Ta3WB3 (space group R3m, no. 160), ε_[0001] = +0.75%, uniaxial by DFT (PBEsol) => V/N 12.7 Å3/atom
C6N4 (space group Pm-3m) by rev-vdW-DF2 => V/N 6.6 Å3/atom
Fe7Pt (space group I4/mmm, no. 139) by PBEsol+SOC => density of states within about 0.2 eV of the Fermi energy 0.741 states/eV per atom, maximum local spin moment 2.599 μB, largest absolute orbital contribution to an atom's magnetic moment 0.095 μB
anatase (titanium dioxide), (001) biaxial strain, ε = -1% by GFN1-xTB (tight binding) => V/N 10.1 Å3/atom [measured: unstrained TiO2 (I41/amd): volume 12.01 Å³/atom (diffraction)]
Fe5Pt6Pd (space group Cmmm, no. 65) by EAM (force field) => V/N 13.2 Å3/atom
CdHg2S2Se (space group Cmc2_1, no. 36), at a pressure of 1.5 GPa by B3LYP => calculated direct gap E_g,dir 1.157 eV
HfNb3C3Si (space group R3m, no. 160) by DFT (r2SCAN) => density of states within about 0.2 eV of the Fermi energy 0.450 states/eV per atom
LiAl2IO6 (space group R3), on the lattice of LiNi2IO6 by hybrid DFT (HSE06) => calculated E_gap 4.42 eV